Calculated properties

r²SCAN predicts that monoclinic Ba<sub>2</sub>InSbSe<sub>5</sub> in P2<sub>1</sub>, monoclinic has a lattice constant a of 4.322 Å, a lattice constant b of 13.26 Å and a lattice constant c of 9.848 Å.
r²SCAN+SOC predicts that Pt7PdGe3Si5 in Pm has an electronic density of states near the Fermi level (within about 0.4 eV) of 0.256 states/eV per atom.
PBEsol gives a neutral Ir antisite on the In site (Ir<sub>In</sub>) in trigonal La<sub>3</sub>IrIn<sub>3</sub>Sn<sub>2</sub> in P31m, trigonal (27-site supercell) an electronic density of states near the Fermi level (within about 0.4 eV) of 0.483 states/eV per atom.
PET-OMat-S (machine-learned potential) gives monoclinic FeRhS<sub>4</sub> in P2<sub>1</sub>/c, monoclinic a volume per atom of 14 Å3/atom.
r²SCAN predicts that triclinic Li<sub>2</sub>AlGaTeSe<sub>3</sub> in P1, triclinic has a volume per atom of 25 Å3/atom.
PBEsol gives Cs4Mg2Pb2AsP3 in Fmm2 a volume per atom of 32 Å3/atom.
PBEsol gives a neutral Sb antisite on the Mg site (Sb<sub>Mg</sub>) in tetragonal KMg<sub>4</sub>Sb<sub>3</sub> in P4/mmm, tetragonal (32-site supercell) a theoretical energy of the lowest unoccupied state relative to the highest occupied state of 0.000 eV.
PBEsol predicts that hexagonal Co<sub>3</sub>PtNi<sub>3</sub> in P6<sub>3</sub>/m, hexagonal has a compression modulus of 239 GPa.
PBEsol predicts that the (100) surface of tetragonal Sc<sub>4</sub>GeS<sub>3</sub> in I4/mmm, tetragonal (7.8 Å thick film) has a theoretical band gap of 0.0 eV.
PBEsol gives MgCd4S5 in I-4m2 a c<sub>13</sub> of 53.92 GPa, a c<sub>33</sub> of 71.85 GPa, a c<sub>44</sub> of 26.35 GPa, a Voigt-Reuss-Hill Poisson ratio ν<sub>VRH</sub> of 0.367, a speed of sound (longitudinal, polycrystalline) of 4.399 km/s and an aggregate shear-wave velocity V<sub>S</sub> of 2.016 km/s.
B3PW91 predicts that monoclinic K<sub>2</sub>NH<sub>5</sub> in Cm, monoclinic has a theoretical band gap of 5.1 eV.
r²SCAN predicts that the (001) surface of tetragonal K<sub>4</sub>InBr<sub>5</sub> in I4/m, tetragonal (6.5 Å thick film) has an ionization energy of 5.3 eV.
LDA predicts that burnt lime (CaO) has a theoretical band gap of 3.4 eV. Experimentally, it has a band gap of 7.0 eV.
rVV10 gives a substitutional I impurity at the Te site (I<sub>Te</sub>) (site 1 of 3) in trigonal TiPt<sub>2</sub>Se<sub>3</sub>Te<sub>3</sub> in P3m1, trigonal (1 out of 12) an electronic density of states near the Fermi level (within about 0.4 eV) of 0.540 states/eV per atom, a spin polarization near the Fermi level of 25.36 % and a total magnetic moment per cell of 1.565 μ_B.
r²SCAN+D3(BJ) gives a substitutional Bi impurity at the Mo site (Bi<sub>Mo</sub>) (site 2 of 2) in orthorhombic TaMo<sub>3</sub>Se<sub>8</sub> in Imm2, orthorhombic (1 out of 6) an electronic density of states near the Fermi level (within about 0.4 eV) of 0.448 states/eV per atom.
MACE-MPA-0 (machine-learned potential) predicts that a neutral Ba vacancy (V<sub>Ba</sub>) (site 1 of 4) in triclinic Ba<sub>8</sub>SrPt<sub>4</sub> in P-1, triclinic (26-atom supercell, referenced to the pure elements) has a defect formation energy of 2.1 eV.
r²SCAN gives tetragonal CSi<sub>7</sub> in P-4m2, tetragonal an electronic density of states near the Fermi level (within about 0.4 eV) of 0.048 states/eV per atom.
AM05 gives orthorhombic Ag<sub>5</sub>AuSn<sub>2</sub> in Amm2, orthorhombic (remark: doubtful: it includes the strain energy of another functional's geometry) an enthalpy of mixing ΔH<sub>mix</sub> from the Cmcm end members Au<sub>3</sub>Sn and Ag<sub>3</sub>Sn of -17.42 meV atom⁻¹.
EAM (force field) predicts that rhombohedral Co<sub>4</sub>PtNi<sub>3</sub> in R3m, rhombohedral has a volume per atom of 12 Å3/atom.
HISS gives the (001) surface of tetragonal Pt<sub>2</sub>Cu<sub>3</sub> in P4<sub>2</sub>/m, tetragonal (7.6 Å thick film) a theoretical band gap of 0.0 eV.
PBEsol predicts that the (11-20) surface of hexagonal SrAl<sub>2</sub> in P6/mmm, hexagonal (11.6 Å thick film) has an average nearest-neighbor distance of 2.900 Å, a film thickness (nucleus to nucleus) of 9.679 Å and a minimum interatomic distance of 2.629 Å.
r²SCAN+rVV10 predicts that a neutral Cr vacancy (V<sub>Cr</sub>) (4-fold site) in triclinic KCr<sub>3</sub>O<sub>8</sub> in P-1, triclinic (36-site supercell) has a total magnetic moment per cell of 5 μ_B and a highest spin magnetic moment among all atomic sites of 2.369 μ_B.
PBEsol predicts that orthorhombic TiNb<sub>5</sub>CoNi<sub>5</sub> in Imm2, orthorhombic has a ΔH<sub>f</sub> of -0.2 eV atom⁻¹.
r²SCAN gives the (010) surface of orthorhombic RbKC<sub>2</sub> in Pnma, orthorhombic (8.6 Å thick film) an ionization energy of 3.7 eV.
MS-PBEl gives a (10-10) surface slab of Li<sub>3</sub>LaAs<sub>2</sub> (~11 Å thick, outermost Li replaced by Cu) an EA of 4.3 eV.
r²SCAN gives the (010) surface of monoclinic InAl<sub>3</sub>P<sub>4</sub> in Cm, monoclinic (9.8 Å thick film) a surface energy of 0.8 J/m^2.
HSE06 predicts that the (001) surface of tetragonal PdTeI in P4<sub>2</sub>/mmc, tetragonal (8.4 Å thick film) has an electronic density of states near the Fermi level (within about 0.2 eV) of 0.371 states/eV per atom.
r²SCAN predicts that a substitutional In impurity at the Al site (In<sub>Al</sub>) (site 3 of 3) in orthorhombic RuAl<sub>6</sub> in Cmcm, orthorhombic (1 out of 24) has a substitution energy of 0.8 eV.
HSE06 gives the (110) surface of tetragonal Pd<sub>4</sub>P in I4<sub>1</sub>/a, tetragonal (5.4 Å thick film) (remark: doubtful: it includes the strain energy of another functional's geometry) a surface energy of 1.2 J/m^2.
PBEsol predicts that orthorhombic Ni<sub>6</sub>In<sub>2</sub>Sn<sub>3</sub>Sb in Pmm2, orthorhombic has a Debye temperature from elastic constants of 316.6 K.
SG4 gives the (110) surface of tetragonal TaMo in P4mm, tetragonal (9.0 Å thick film) a theoretical band gap of 0.0 eV.
r²SCAN predicts that triclinic Zn<sub>4</sub>Sn<sub>3</sub>GeN<sub>8</sub> in P1, triclinic has a Sn–neighbour distance averaged over the 4 closest atoms of 2.064 Å.